First-principles data

compound	symmetry	system	theory	remark	formation energy [eV/atom]	experimental value
ordered Ba<sub>0.5</sub>Ca<sub>0.5</sub>ZrO<sub>3</sub>	I-42m	-	LDA	doubtful: it includes the strain energy of another functional's geometry	-3.73	-
NiFeB<sub>2</sub>	Amm2	-	PBEsol	-	-0.40	-
TiMoN	Imma	-	r2SCAN	-	-0.91	-
2H-TaS<sub>2</sub>	-	-	MS2	doubtful: it includes the strain energy of another functional's geometry	-1.09	formation enthalpy = -354 kJ/mol (powder, Kubaschewski's thermochemical tables)
ordered MoS<sub>1.5</sub>Se<sub>0.5</sub>	Cm	2D sheet, thickness 1 layer	PET-MAD-S 1.6 (machine-learned potential)	doubtful: it includes the strain energy of another functional's geometry	-0.92	-
PtSnSe<sub>4</sub>	C2/m	2D sheet, thickness 1 layer	PBE+D3(BJ)	-	-0.26	-
Re<sub>2</sub>NbTa<sub>2</sub>Sc	Cm	-	PBE	-	-0.17	-
CuInO2	R3m	-	SevenNet-0 (machine-learned potential)	-	-0.92	-